Simulation summary

DFT-r2SCAN gives orthorhombic La3N2Se (space group Cmcm) a magnetisation μ0M of 0.076 T and a spin polarization of the density of states at the Fermi level of 49 %.

DFT-r2SCAN gives hexagonal zirconium iron nickel germanide Zr3Fe3NiGe2 (space group P-62m) a magnetization M of 0.8 μB per atom.

DFT-r2SCAN gives Sc5Zr4Zn (space group P4/mmm) a partial DOS of Sc 3d states at EF per eV and Sc atom of 0.75, a partial DOS of Zr 4d states at EF per eV and Zr atom of 1.06 and a partial DOS of Zn 3d states at EF per eV and Zn atom of 0.010.

r2SCAN+rVV10 gives rhombohedral hafnium tin oxide HfSnO3 (space group R-3) an electron eff. mass (ab plane) of 0.92 m_e and an effective mass of electrons along the crystallographic c axis of 2.2 m_e.

DFT-HSE06 predicts that orthorhombic sodium bismuth cobalt fluoride NaBiCo2F8 (space group Cmmm) has a computed Eg (direct) of 4.90 eV and a computed Eg^SOC of 4.37 eV.

r2SCAN+rVV10 predicts that rhombohedral BaSrPBr (space group R3m) has a nearest-neighbour Sr–P distance of 3.03 Å, a nearest-neighbour Ba–P distance of 3.13 Å and a nearest-neighbour Sr–Br distance of 3.34 Å.

DFT-r2SCAN predicts that tetragonal Sc-Fe-Pt compound Sc2FePt9 (space group P4/mmm) has a scandium electric field gradient (Vzz) of 0.01 ×10²¹ V/m², an iron electric field gradient (Vzz) of -0.47 ×10²¹ V/m² and a Fe quadrupolar asymmetry parameter ηQ of 0.00.

DFT-r2SCAN predicts that Nb6PtGa (space group I4/mmm) has a reflectivity (450 nm) of 56 %, a reflectivity (550 nm) of 59 %, a reflectivity (633 nm) of 62 % and a reflectivity (650 nm) of 63 %.

r2SCAN+U gives Rb2GaPuCl6 (space group P21/c) a magnetization M of 0.5 μB per atom.

DFT-r2SCAN gives orthorhombic hafnium zirconium copper germanide Hf2ZrCu4Ge4 (space group Immm) a hafnium electric field gradient (Vzz) of 5.96 ×10²¹ V/m², a Hf quadrupolar asymmetry parameter ηQ of 0.64, a modulus of the hafnium nuclear quadrupole coupling e²Qq/h of 486 MHz, a highest Hf NQR frequency of 99.6 MHz, a zirconium electric field gradient (Vzz) of -2.00 ×10²¹ V/m² and a Zr quadrupolar asymmetry parameter ηQ of 0.42.

DFT-r2SCAN gives hexagonal Cu7P12S9Cl7 (space group P63mc) a Bader partial charge averaged over Cu sites of 0.57 e, a Bader partial charge averaged over P sites of 0.50 e, a Bader partial charge averaged over S sites of -0.61 e and a Bader partial charge averaged over Cl sites of -0.64 e.

r2SCAN+U predicts that trigonal cesium strontium vanadium fluoride Cs3SrV2F9 (space group P-3m1) has a Bader partial charge averaged over Cs sites of 0.90 e, a Bader partial charge averaged over Sr sites of 1.70 e, a Bader partial charge averaged over V sites of 1.62 e and a Bader partial charge averaged over F sites of -0.85 e.

r2SCAN+rVV10 predicts that NaPb2LaCl8 (space group P2/m) has a VB1–VB2 splitting of 0.12 eV.

DFT-r2SCAN gives orthorhombic strontium nickel boride SrNi3B (space group Imma) a partial DOS of Sr 4d states at EF per eV and Sr atom of 0.19, a partial DOS of Ni 3d states at EF per eV and Ni atom of 0.42 and a partial DOS of B 2p states at EF per eV and B atom of 0.22.

DFT-r2SCAN gives tetragonal Zr-Rh-Ag compound ZrRhAg2 (space group I4/mmm) an electronic density of states at the Fermi level N(EF) of 0.26 per eV per atom.

DFT-r2SCAN predicts that Sc4AsP2S (space group P2/m) has an electronic density of states at the Fermi level N(EF) of 0.23 per eV per atom.

DFT-r2SCAN predicts that MgZrRuIr (space group F-43m) has a small-sphere absorption in water over the 400–700 nm range of 14 μm²/μm³ and a small-sphere absorption in water over the 700–1350 nm range of 5.7 μm²/μm³.

DFT-r2SCAN gives monoclinic platinum gallium antimonide Pt8Ga2Sb (space group C2/m) an ε1 at 633 nm of -4.3 and an ε″(633 nm) of 20.

DFT-r2SCAN predicts that monoclinic zinc palladium gallium oxide ZnPdGaO4 (space group C2/m) has a mean Bader basin volume V_Bader of Zn of 11.1 Å3, a mean Bader basin volume V_Bader of Pd of 12.0 Å3, a mean Bader basin volume V_Bader of Ga of 7.0 Å3 and a mean Bader basin volume V_Bader of O of 11.7 Å3.

DFT-HSE06 gives RbRhF6 (space group R-3) a computed Eg (direct) of 2.09 eV.

DFT-r2SCAN predicts that orthorhombic titanium (space group Cmcm) has a volume scaling exponent of the magnetic moment of 9.16 and a B of 98.4 GPa. In experiments on Ti (P63/mmc), the bulk modulus is 105 GPa.

r2SCAN+U predicts that AcFeO3 (space group Pm-3m) has a magnetization M of 0.0 μB per atom.

r2SCAN+U gives tetragonal SrEuNiO2Br2 (space group I4mm) a bulk modulus B0 of 39 GPa.

DFT-r2SCAN gives orthorhombic cerium actinium nitride CeAc3N4 (space group Pmn21) a nearest-neighbour Ce–N distance of 2.30 Å and a nearest-neighbour Ac–N distance of 2.59 Å.